DFT results

AuHS in Aem2 / HSE06+D3(BJ) / calculated largest energy gap near the Fermi level 2.550 eV / calculated E_LUMO − E_HOMO 2.550 eV
(010)-oriented Fe₂Pt₂PdNi surface in Cm, #8, 5.7 Å slab / DFT-PBEsol / calculated band gap E_g 0.00 eV
MoP2 in Cmc21, Al substituting for Mo, 1 in 12 / r²SCAN+rVV10 / electronic density of states near the Fermi level (within about 0.4 eV) 0.204 states/eV per atom
(001)-oriented Ta₅Ru₆Cu surface in Immm, #71, 6.6 Å slab / r²SCAN+D3(BJ)+SOC (remark: doubtful: it includes the strain energy of another functional's geometry) / E_surf 3.20 J/m²
NiSi in Pmmn, Ga substituting for Ni, 1 in 16 / DFT (r2SCAN) / substitutional energy 3.12 eV
CaGeO₃ perovskite in Pnma, #62 / DFT-PBEsol / length of lattice vector a 5.304 Å / unit-cell parameter b 7.454 Å / lattice constant c 5.260 Å / crystal density 5.133 g/cm³ / average nearest-neighbor distance ⟨d_NN⟩ 1.987 Å / shortest interatomic contact 1.905 Å; vs experiment: a = 5.269, b = 7.445, c = 5.261 Å (diffraction, on the paper's own axes), density 5.17 g/cm³ (perovskite)
SrCuTeO₆ in P312, #149, neutral tellurium self-interstitial, supercell of 27 atoms / DFT (r2SCAN) / greatest distance moved by any host atom 2.857 Å
RbLiZnSe2 in I-4m2, Sb substituting for Se, 1 in 18 / r²SCAN+D4 / net spin magnetic moment per cell 1 Bohr magnetons / largest atomic spin magnetic moment 0.342 Bohr magnetons